Calculated properties

formula	space group	system	functional	remark	calculated band gap [eV]	measured
MgScPt	P-62m	-	HSE03	-	0.0	-
Mg2ZnNiO4	Cmmm	-	r2SCANh	not the ground state	3.3	-
CdSnO3	R3c	(11-20) slab, d_slab = 8.3 Å	GAM	-	0.9	bulk CdSnO3 (Pnma): band gap 3.0 eV (powder)
Au2In	I4/mcm	(101) slab, d_slab = 9.1 Å	HSE06	-	0.0	-
CsAuSe3	C2/c	-	HISS+SOC	-	2.5	-
CsNaZnS2	C2/c	-	HSE06	-	3.5	-
SrNiCuSi	R3m	(11-20) slab, d_slab = 4.0 Å	HSE06	-	0.0	-
Y3IrPd2Al3	P-62m	(10-10) slab, d_slab = 12.1 Å	r2SCAN	-	0.0	-
NbNi2Al3	P4/mmm	(110) slab, d_slab = 8.1 Å	HSE06	-	0.0	-
Sc5Ru4In	P4/mmm	(101) slab, d_slab = 9.4 Å	HSE06	-	0.0	-
Pt3Te2	R32	(10-10) slab, d_slab = 7.8 Å	SCAN+rVV10	-	0.0	-
CsAlSe2	C2/c	(100) slab, d_slab = 10.6 Å	HSE06	-	3.1	-